Computed values

Hf6CoNi3Si6 in Cm, -1.5% biaxial strain in the (001) plane by PET-OMat-S (machine-learned potential) -> volume 15.0 Å³ per atom
ordered Sn₀.₅Si₀.₅O₂ in C2, -1.5% biaxial strain parallel to (100) by vdW-DF-cx -> hole mass (harmonic mean over directions) 2.146 m_e
Sb₂Se₂Te, freestanding sheet, under an in-plane biaxial strain of +1.5% by HSE06 hybrid DFT -> computed band gap 0.94 eV
BaCaHf2O6 in Pm, on the lattice of BaCaTi2O6 by GGA-PBEsol (remark: doubtful) -> hole mass (harmonic mean over directions) 0.823 m_e
Mn₂PdRh in P4/mmm by revPBE (remark: not the ground state) -> magnetic moment 2.23 μB per atom
NiPtSi₂Zr in I-4m2 by MACE-MPA-0 (machine-learned potential) -> volume 14.8 Å³ per atom
InLi3S2 in Cmme by SevenNet-l3i5 (machine-learned potential) -> lowest optical phonon at the zone centre (negative if imaginary) -68.21 cm⁻¹
K₂S₆TaV in P4/mmm by SevenNet-0 (machine-learned potential) -> shear modulus (Hill average) 29.74 GPa, Young's modulus (Hill average) 77.64 GPa, elastic constant C11 126.0 GPa, elastic constant C12 40.51 GPa, elastic constant C13 40.01 GPa, elastic constant C33 107.3 GPa
Sn2ZrHfO6 in R3m by GGA-PBEsol -> bulk modulus 124 GPa
rutile HfO2 in P42/mnm by DFT-LDA -> volume 12.1 Å³ per atom; vs experiment: HfO2 (P21/c): volume = 11.53 Å³/atom (diffraction)
selenium (Se) in P3₁21, +1.5% biaxial strain parallel to (0001) by PET-OMat-S+D3(BJ) (machine-learned potential) (remark: without LO-TO splitting) -> highest zone-center phonon 210 cm⁻¹; vs experiment: unstrained Se (trigonal, P3121): highest zone-centre phonon = 233 cm⁻¹ (vibrational spectroscopy)
KO₆Sn₂Y in Amm2, at 7.5 GPa by r2SCAN meta-GGA -> hole mass (harmonic mean over directions) 1.547 m_e